Calculated properties

Within revPBE+D3, ZnSnF$_6$ [Pm] (under biaxial strain of +2% in the (100) plane) is found to have an electron band mass of 0.48 m0. HfSn$_3$Se$_8$ [P$\bar{3}$m1] (under biaxial strain of -1.2% in the (0001) plane) was studied in PBE+D3(BJ), where its elastic strain energy equals 2.622 meV/atom and its avg. in-plane stress (+ = tension) equals -1.400 GPa. Within PBEsol, CuGaW2O8 [P2] is found to have a lattice constant a of 4.601 angstrom, a length of lattice vector b of 5.636 angstrom, a unit-cell parameter c of 4.932 angstrom, a crystal density of 8.167 g/cm3, an average nearest-neighbor distance of 1.889 angstrom and a cell angle beta (conventional cell) of 90.69 degrees. Within r²SCAN, D019 V$_3$Sn [P6$_3$/mmc] (external pressure of 4 GPa) is found to have a mean atomic volume of 15 Å3/atom. As measured, V3Sn (P63/mmc) at ambient pressure has a volume of 15.99 Å³/atom (diffraction). Within PBE, SnGeSi [Cm] (+0.8% biaxial strain in the (100) plane) is found to have a calculated energy band gap of 0.0 eV. alpha-Si3N4 [P31c] was studied in PET-MAD-S 1.6+D3(BJ) (machine-learned potential), where its E$_{form}$ equals -1.4 eV atom⁻¹. In the lab, it shows a formation enthalpy of -828.7 kJ/mol, or -1.227 eV/atom (powder, 298.15 K, fluorine combustion calorimetry). Sr$_2$ZrTiO$_6$ [Amm2] was studied in PBE (remark: doubtful), where its electron band mass equals 0.80 m0. CoAl4 [I4/m] (+1.6% uniaxial strain along [001]) was studied in PBEsol, where its mean atomic volume equals 14 Å3/atom. Within PBE, Mg3ZnCd2S3Se3 [Cm] (+3% uniaxial strain along [010]) is found to have an electron band mass of 0.16 m0. Li$_6$BiAs [P4/mmm] was studied in PBEsol, where its electron band mass equals 0.36 m0. Within PBE, In2AlPAs2 [I-4m2] is found to have a mean atomic volume of 26 Å3/atom. Within WC, LuYAl₂O₆ (lutetium yttrium aluminum oxide) [#123] is found to have a reciprocal of the direction-averaged inverse hole effective mass of 0.737 m0. Within PBEsol, Sn$_3$SeTe$_2$ [C2/m] is found to have a calculated energy band gap of 0.0 eV. Within PBE, RuIr$_2$NbO$_8$ [Cmm2] (uniaxial strain ∥ [001]: -1.6%) is found to have a magnetic moment of 0.0 μ_B/atom. Within PBE, Ge$_3$Hf$_3$N$_8$ [P$\bar{6}$] is found to have a crystal density of 6.870 g/cm3, an average nearest-neighbor distance of 1.919 angstrom, a lattice constant a of 8.581 angstrom, a unit-cell parameter c of 3.280 angstrom and a mean bond length between the Hf site and its 4 nearest neighbours of 2.034 angstrom. Within PBE, VNbO$_4$ [Cmmm] is found to have a DOS near E$_F$ (about ±0.2 eV) of 0.559 states/eV per atom, a degree of spin polarisation around E$_F$ of 82.86 % and a largest on-site spin moment of 1.222 μ_B. KPb2Cl5 [I4/mcm] (at 3 GPa) was studied in PBEsol, where its reciprocal of the direction-averaged inverse hole effective mass equals 1.478 m0. ordered Ge$_{0.25}$Si$_{0.75}$ [R3m] (under biaxial strain of +3% in the (0001) plane) was studied in PET-MAD-S 1.6 (machine-learned potential), where its elastic strain energy equals 20.86 meV/atom and its avg. in-plane stress (+ = tension) equals 5.164 GPa. Within PBE, Ga$_2$Al$_2$N$_3$As [Pm] (uniaxial strain ∥ [100]: +2%, transverse dimensions constant) is found to have a DOS near E$_F$ (about ±0.2 eV) of 0.066 states/eV per atom. Within GLLB-SC, In$_3$Ga$_3$S$_2$Se$_4$ [Cm] is found to have an electron band mass of 0.17 m0. A free-standing 2D crystal of VCl$_3$ was studied in PBE, where its DOS near E$_F$ (about ±0.2 eV) equals 0.978 states/eV per atom, its degree of spin polarisation around E$_F$ equals 100 % and its largest on-site spin moment equals 1.682 μ_B. Within r2SCAN+rVV10, ZnSiN$_2$ [R3m] (under biaxial strain of -1.5% in the (10$\bar{1}$0) plane) is found to have a mean atomic volume of 10 Å3/atom. RhAgCuAl [F$\bar{4}$3m] was studied in PBEsol, where its DOS near E$_F$ (about ±0.2 eV) equals 0.445 states/eV per atom and its avg. Fermi velocity v$_F$ equals 6.854 10⁵ m/s. W$_2$Ta$_2$Se$_7$Te [P3m1] was studied in LDA, where its DOS near E$_F$ (about ±0.4 eV) equals 0.393 states/eV per atom.